First-principles data

formula & space group & theory & remark & result & lab value \\
\hline
Br6Na3Y & No. 14 & hybrid DFT (HSE06) & - & electronic permittivity 3.03; refractive index 1.74; birefringence 0.011; reflectance below the gap 0.073; electronic polarisability 27.6 Å³ per formula unit & - \\
BaGa4O8Sr & No. 44 & DFT (r2SCAN) & - & electronic permittivity 3.26; ionic permittivity 7.98; refractive index 1.80; birefringence 0.041; reflectance below the gap 0.082; electronic polarisability 21.0 Å³ per formula unit & - \\
FeS4Zr2 & No. 8 & r2SCAN and PBEsol+U & - & electronic permittivity 23.4; ionic permittivity 8.97; refractive index 4.83; birefringence 1.640; reflectance below the gap 0.432; electronic polarisability 29.4 Å³ per formula unit & - \\
InMgTe3Y & No. 63 & r2SCAN and r2SCAN+rVV10 & - & electronic permittivity 8.95; refractive index 2.99; birefringence 0.108; reflectance below the gap 0.249; electronic polarisability 33.6 Å³ per formula unit; highest polar longitudinal frequency 292 cm-1 & - \\
pyrochlore Lu2Mn2O7 & - & hybrid DFT (HSE06) & - & electronic permittivity 6.15; refractive index 2.48; birefringence 0.000; reflectance below the gap 0.181; electronic polarisability 17.8 Å³ per formula unit & - \\
BeSe & P42/mnm & hybrid DFT (HSE06) & - & electronic permittivity 5.33; refractive index 2.31; birefringence 0.028; reflectance below the gap 0.156; electronic polarisability 5.07 Å³ per formula unit & BeSe (F-43m): electronic permittivity = 6.1 \\
BaLaGaSe4 & P21/m & r2SCAN and r2SCAN+rVV10 & has imaginary modes & electronic permittivity 6.14; refractive index 2.48; birefringence 0.114; reflectance below the gap 0.181; electronic polarisability 30.3 Å³ per formula unit; highest polar longitudinal frequency 283 cm-1 & - \\
FLaSe2 & No. 2 & hybrid DFT (HSE06) & - & electronic permittivity 5.62; refractive index 2.37; birefringence 0.339; reflectance below the gap 0.165; electronic polarisability 13.9 Å³ per formula unit & - \\
H4K2Pd & No. 139 & hybrid DFT (HSE06) & - & electronic permittivity 2.66; refractive index 1.63; birefringence 0.066; reflectance below the gap 0.057; electronic polarisability 11.0 Å³ per formula unit & - \\
CuO6PtTe & No. 15 & hybrid DFT (HSE06) & - & electronic permittivity 5.01; refractive index 2.24; birefringence 0.352; reflectance below the gap 0.146; electronic polarisability 13.9 Å³ per formula unit & - \\
CoMnSe2 & No. 115 & r2SCAN+U+rVV10 and HSE06 & - & electronic permittivity 6.53; ionic permittivity 2.92; refractive index 2.56; birefringence 0.487; reflectance below the gap 0.191; electronic polarisability 14.2 Å³ per formula unit & - \\
Bi2CoO6Sn & No. 14 & r2SCAN+U and PBEsol+U & - & electronic permittivity 6.73; refractive index 2.59; birefringence 0.055; reflectance below the gap 0.197; electronic polarisability 20.1 Å³ per formula unit; highest polar longitudinal frequency 592 cm-1 & - \\
Ba3CrSn2O9 & C2/m & r2SCAN+U and HSE06 & - & electronic permittivity 4.79; ionic permittivity 23.9; refractive index 2.19; birefringence 0.099; reflectance below the gap 0.139; electronic polarisability 26.8 Å³ per formula unit & - \\
Sb2SnTe4 & No. 166 & r2SCAN and r2SCAN+rVV10 & - & electronic permittivity 41.1; ionic permittivity 244; refractive index 6.41; birefringence 1.352; reflectance below the gap 0.533; electronic polarisability 50.5 Å³ per formula unit & - \\
F6PtRh & No. 2 & hybrid DFT (HSE06) & - & electronic permittivity 3.86; refractive index 1.96; birefringence 0.156; reflectance below the gap 0.106; electronic polarisability 11.6 Å³ per formula unit & - \\
Ba2SSe3Si & No. 11 & hybrid DFT (HSE06) & - & electronic permittivity 4.90; refractive index 2.21; birefringence 0.052; reflectance below the gap 0.143; electronic polarisability 27.6 Å³ per formula unit & - \\
B2CrO4 & No. 15 & hybrid DFT (HSE06) & - & electronic permittivity 3.33; refractive index 1.83; birefringence 0.048; reflectance below the gap 0.085; electronic polarisability 6.08 Å³ per formula unit & - \\
pyrochlore Gd2Hf2O7 & - & r2SCAN and HSE06 & - & electronic permittivity 4.06; ionic permittivity 30.9; refractive index 2.01; birefringence 0.000; reflectance below the gap 0.113; electronic polarisability 17.6 Å³ per formula unit & - \\
LaYO3 & Imma & hybrid DFT (HSE06) & - & electronic permittivity 4.00; refractive index 2.00; birefringence 0.085; reflectance below the gap 0.111; electronic polarisability 9.23 Å³ per formula unit & - \\
Ag2CuPS4 & I-4 & DFT (r2SCAN) & - & electronic permittivity 7.34; ionic permittivity 2.61; refractive index 2.71; birefringence 0.034; reflectance below the gap 0.212; electronic polarisability 25.8 Å³ per formula unit & - \\
SnH5C2PO3 & No. 9 & r2SCAN and r2SCAN+rVV10 & - & electronic permittivity 2.96; ionic permittivity 2.79; refractive index 1.72; birefringence 0.056; reflectance below the gap 0.070; electronic polarisability 12.5 Å³ per formula unit & - \\
Cu2In2STe3 & No. 5 & r2SCAN and r2SCAN+rVV10 & - & electronic permittivity 11.3; ionic permittivity 2.69; refractive index 3.37; birefringence 0.171; reflectance below the gap 0.294; electronic polarisability 40.5 Å³ per formula unit & - \\
pseudowollastonite (CaSiO3) & C2/c & DFT (r2SCAN) & - & electronic permittivity 2.72; ionic permittivity 6.44; refractive index 1.65; birefringence 0.039; reflectance below the gap 0.060; electronic polarisability 5.73 Å³ per formula unit & CaSiO3 (phase not stated): refractive index = 1.62; CaSiO3 (wollastonite, triclinic, P-1): size of the birefringence = 0.014 (at 589 nm, natural mineral) \\
B4Fe3O12Sm & No. 155 & hybrid DFT (HSE06) & - & electronic permittivity 3.86; refractive index 1.97; birefringence 0.083; reflectance below the gap 0.106; electronic polarisability 23.6 Å³ per formula unit & - \\
B10Ba2O17 & No. 2 & DFT (r2SCAN) & - & electronic permittivity 2.70; ionic permittivity 4.06; refractive index 1.64; birefringence 0.078; reflectance below the gap 0.059; electronic polarisability 27.1 Å³ per formula unit & - \\
LaEr3S6 & P21/m & DFT (r2SCAN) & - & electronic permittivity 6.28; ionic permittivity 9.48; refractive index 2.51; birefringence 0.040; reflectance below the gap 0.184; electronic polarisability 35.7 Å³ per formula unit & - \\
MgO4Sc2 & No. 227 & DFT (r2SCAN) & - & electronic permittivity 3.71; ionic permittivity 10.2; refractive index 1.93; birefringence 0.000; reflectance below the gap 0.100; electronic polarisability 9.48 Å³ per formula unit & - \\
Mg2CoNb2O8 & C2/c & hybrid DFT (HSE06) & - & electronic permittivity 4.14; refractive index 2.03; birefringence 0.079; reflectance below the gap 0.116; electronic polarisability 17.6 Å³ per formula unit & - \\
Y3InO6 & R-3 & hybrid DFT (HSE06) & - & electronic permittivity 3.61; refractive index 1.90; birefringence 0.020; reflectance below the gap 0.096; electronic polarisability 16.1 Å³ per formula unit & - \\
AlMgS7Y3 & No. 173 & DFT (r2SCAN) & - & electronic permittivity 6.06; ionic permittivity 8.95; refractive index 2.46; birefringence 0.003; reflectance below the gap 0.178; electronic polarisability 37.6 Å³ per formula unit & - \\
F6PdZn & No. 148 & hybrid DFT (HSE06) & - & electronic permittivity 3.05; refractive index 1.75; birefringence 0.041; reflectance below the gap 0.074; electronic polarisability 9.38 Å³ per formula unit & - \\
Cu2MgS4Si & No. 121 & hybrid DFT (HSE06) & - & electronic permittivity 5.46; refractive index 2.34; birefringence 0.065; reflectance below the gap 0.161; electronic polarisability 21.2 Å³ per formula unit & - \\